First-principles data

formula; symmetry; system; experiment; theory; remark; cell volume per atom [Å³/atom]
VNbN2; P3m1; external pressure of 1.5 GPa; -; CHGNet 0.3.0 (machine-learned potential); doubtful: it relaxed to a cell whose proportions differ from the given one's by over 8%; 12
In2GaTe2Se; P3m1; -4.5% isotropic strain within the (0001) plane; -; DFT (PBEsol); -; 25
MgSnZn2O4; Pm; -; -; DFT (PBEsol); -; 13
BiIn3O6; R3; +1.2% isotropic strain within the (11-20) plane; -; MACE-MPA-0 (machine-learned potential); -; 14
RuRh; R-3m; -; -; DFT (r2SCAN); -; 14
A15 triniobium tin; Pm-3n; external pressure of 3 GPa; Nb3Sn (Pm-3n) at ambient pressure: volume 18.33 Å³/atom (diffraction); PET-MAD-S 1.6 (machine-learned potential); -; 18
VAu4; I4/m; +2.4% biaxial strain in the (110) plane; -; DFT (PBEsol); -; 17
Pb2HfTiO6; R3m; -; -; DFT (PBE); -; 14